Within PBE, rock-salt magnesium monosulfide in Fm3̄m, cubic is found to have a volume of 17.9 Å^3/atom. Experiment gives it a volume of 17.61 Å³/atom (diffraction).
Within PBE, LaAgPb in P63mc is found to have a volume of 28.0 Å^3/atom.
tetragonal Na₂Li₂Cr₃F₁₂ in P4₂/n, tetragonal was studied in r²SCAN+U, where its volume equals 11.2 Å^3/atom.
ZrNBr in Pmmn was studied in r²SCAN+D4, where its volume equals 21.8 Å^3/atom. Measurements on it find a volume of 21.37 Å³/atom (diffraction).
Within r²SCAN+rVV10, tetragonal caesium tetraiodocadmate in I4̄2m, tetragonal is found to have a volume of 46.6 Å^3/atom. In the lab, Cs2CdI4 (P21/m) shows a volume of 48.51 Å³/atom (diffraction).
Within PBE, rock-salt SrO in Fm-3m is found to have a volume of 17.5 Å^3/atom. In experiments on it, the volume is 17.01 Å³/atom (diffraction).
BaB2C2 in I4/mcm (no spin) was studied in r²SCAN, where its volume equals 13.3 Å^3/atom.
tetragonal RbFeSe₂ in I4̄m2, tetragonal was studied in HSE06, where its volume equals 27.9 Å^3/atom.
Within r²SCAN+U, CuTiF6 in P-1 is found to have a volume of 12.7 Å^3/atom.
Within r²SCAN+rVV10, Mg2CoH5 in I4mm is found to have a volume of 7.9 Å^3/atom.
triclinic Hg₇O₆Cl₂ in P1̄, triclinic was studied in r²SCAN+D4, where its volume equals 18.8 Å^3/atom.
BeFeCrO4 in Pnma was studied in r²SCAN, where its volume equals 9.2 Å^3/atom.
Within r²SCAN, cubic Zr₂Ir₆C in Fm3̄m, cubic (spin-unpolarized) is found to have a volume of 14.5 Å^3/atom.
rhombohedral Co₉Ni in R3̄m, rhombohedral was studied in r²SCAN, where its volume equals 10.8 Å^3/atom.
cubic Hf₂CN in Fd3̄m, cubic was studied in r²SCAN, where its volume equals 12.1 Å^3/atom.
Within PBE, TiAuSn in F-43m is found to have a volume of 21.7 Å^3/atom.
monoclinic iron thiophosphate in C2/m, monoclinic was studied in r²SCAN+rVV10, where its volume equals 19.4 Å^3/atom. In experiments on it, the volume is 19.57 Å³/atom (diffraction).
VSbOF5 in I4mm was studied in r²SCAN+U, where its volume equals 22.1 Å^3/atom.
tetragonal Li₅Mn₃P₄ in P4̄2m, tetragonal was studied in r²SCAN, where its volume equals 16.2 Å^3/atom.
Within r²SCAN, hexagonal LiEuSb in P6₃/mmc, hexagonal is found to have a volume of 26.4 Å^3/atom.
orthorhombic YCu₂ in Fmmm, orthorhombic (spin-unpolarized) was studied in r²SCAN, where its volume equals 17.9 Å^3/atom. Experimentally, YCu2 (Imma) has a volume of 18.07 Å³/atom (diffraction).
monoclinic Na₂Ba₂Au₁₂Ga₃ in C2/m, monoclinic was studied in r²SCAN, where its volume equals 20.4 Å^3/atom.
Within r²SCAN, orthorhombic K₂PdAs₂ in Cmcm, orthorhombic is found to have a volume of 29.3 Å^3/atom.
Within r²SCAN, tetragonal ThPtAsN in P4/nmm, tetragonal (spin-unpolarized) is found to have a volume of 18.5 Å^3/atom.
Within r²SCAN+rVV10, Cs2RaBaBr6 in Fm-3m is found to have a volume of 50.0 Å^3/atom.
Within PBE, TaPt in Cmcm is found to have a volume of 16.9 Å^3/atom.
orthorhombic Hg₂FeWO₆ in Imm2, orthorhombic was studied in r²SCAN+U, where its volume equals 13.8 Å^3/atom.
La9Co in P-3m1 was studied in r²SCAN, where its volume equals 36.5 Å^3/atom.
Within PBE, cubic MgPd₂Al in Fm3̄m, cubic is found to have a volume of 15.2 Å^3/atom.
Within r²SCAN+rVV10, BiNbO4 in Cmc21 is found to have a volume of 13.6 Å^3/atom. Experimentally, BiNbO4 (P-1) has a volume of 13.55 Å³/atom (diffraction).
L10 FeNi in P4/mmm, tetragonal was studied in r²SCAN, where its volume equals 11.2 Å^3/atom. When FeNi (P4/mmm) is measured, the volume is 11.49 Å³/atom (diffraction).
tetragonal Cs₄Au₃F₁₃ in I4̄m2, tetragonal was studied in r²SCAN, where its volume equals 24.3 Å^3/atom.